DFT results

According to DFT-LDA, Br substituting for Te (3-fold site) in a sheet of GeBi2Te4 (1 in 16) (remark: doubtful) has an E_vac − EF of 4.30 eV.
According to GGA-PBEsol, the (001) surface of orthorhombic NiGe (Pnma) (11.5 Å film) has an E_vac − EF of 4.45 eV.
At the DFT-LDA level, a (010) slab of orthorhombic PdSi (d_slab = 3.5 Å) shows an E_vac − EF of 4.71 eV.
At the GGA-PBE level, a (001) slab of monoclinic RuPtGeSi (P2₁) (d_slab = 14.8 Å) shows an E_vac − EF of 4.35 eV.
At the DFT-LDA level, a (11-20) slab of hexagonal TiP (P6₃/mmc) (d_slab = 8.6 Å) shows an E_vac − EF of 4.51 eV.
At the GGA-PBEsol level, a (11-20) slab of O3-LiMoO₂ (d_slab = 8.3 Å) shows an E_vac − EF of 3.30 eV.
Experiment gives C (graphene monolayer, P63/mmc) a work function of 4.4 eV (monolayer, UPS). At the rev-vdW-DF2 level, a nanosheet of graphite (C) (P6₃/mmc) (3 ML) shows an E_vac − EF of 4.47 eV.
According to DFT-LDA, the (010) surface of CuAl3 (C2/m) (5.6 Å film) has an E_vac − EF of 4.49 eV.
At the GGA-PBEsol level, the (110) surface of rock-salt InN (Fm-3m) (9.8 Å film) shows an E_vac − EF of 4.49 eV.
According to WC, the (010) surface of FeB-type TiSi (Pnma) (9.1 Å film) has an E_vac − EF of 3.71 eV.
At the r2SCAN meta-GGA level, a (110) slab of tetragonal RuNiGe₂ (P4/mmm) (d_slab = 4.3 Å) shows an E_vac − EF of 4.82 eV.
According to GGA-PBEsol, a sheet of Zr4S4Te3Se (remark: doubtful) has an E_vac − EF of 5.07 eV.
When IrTe2 (P-3m1) is measured, the work function is 5.3 eV (single crystal, (001) face, 298 K, photoemission secondary-electron edge). According to r2SCAN meta-GGA, a (100) slab of monoclinic IrTe₂ (C2/m) (d_slab = 10.1 Å) has an E_vac − EF of 4.88 eV.
As measured, TiSi2 (Fddd) has a work function of 4 eV (approximate mid-value of reported values). At the GGA-PBE level, a (001) slab of C49 TiSi₂ (Cmcm) (d_slab = 3.6 Å) shows an E_vac − EF of 4.39 eV.
According to GGA-PBE, the (100) surface of Sr2Pt2Cd (Immm) (4.5 Å film) has an E_vac − EF of 2.88 eV.
According to GGA-PBE, a (11-20) slab of rhombohedral PbSnTe₂ (R-3m) (d_slab = 6.7 Å) has an E_vac − EF of 4.19 eV.